DFT results

Experimentally, InS (Pnnm) has a volume of 23.29 Å³/atom (diffraction). DFT-LDA gives indium monosulfide (InS) (#160) an atomic volume of 24.9 Å³/atom.
Experimentally, unstrained Se (P3121) has a volume of 26.10 Å³/atom (diffraction). PBE+D3(BJ) gives selenium (Se) (#152) ((0001)-plane biaxial strain: +2%) an atomic volume of 25.2 Å³/atom.
MACE-MPA-0 (machine-learned potential) gives hafnium tin oxide (HfSnO₄) (#14) an atomic volume of 12.7 Å³/atom.
DFT (PBE) predicts that BaCaTi2O6 (P4/mmm) has an atomic volume of 12.3 Å³/atom.
Measurements on SnO2 (P42/mnm) find a volume of 11.92 Å³/atom (diffraction). r2SCAN meta-GGA predicts that SnO2 (P42/nmc) has an atomic volume of 11.3 Å³/atom.
r2SCAN meta-GGA predicts that CGeOSn (#156) has an atomic volume of 15.4 Å³/atom.
DFT (PBEsol) predicts that tantalum phosphide (TaP) (#225) has an atomic volume of 15.8 Å³/atom.
DFT (PBE) gives Li2AgAl3O6 (C2/m) an atomic volume of 9.5 Å³/atom.